DFT results

HISS+SOC gives As4 Cd1 In2 Si1 [I-42m, no. 121] a cell volume per atom of 25.7 Å^3/atom.
HSE gives HP-bismuth oxide (biaxial ε_∥ = +0.8%, (10-10) plane) a cell volume per atom of 16.5 Å^3/atom. In the lab, unstrained Bi2O3 (P-421c) shows a volume of 16.88 Å³/atom (diffraction).
GGA-PBEsol gives Ge1 In1 Ir2 [P4/mmm, no. 123] a cell volume per atom of 15.4 Å^3/atom.
DFT-LDA gives Br2 Hg1 O2 Sr2 [C2/m, no. 12] an electron effective mass of 0.45 m₀.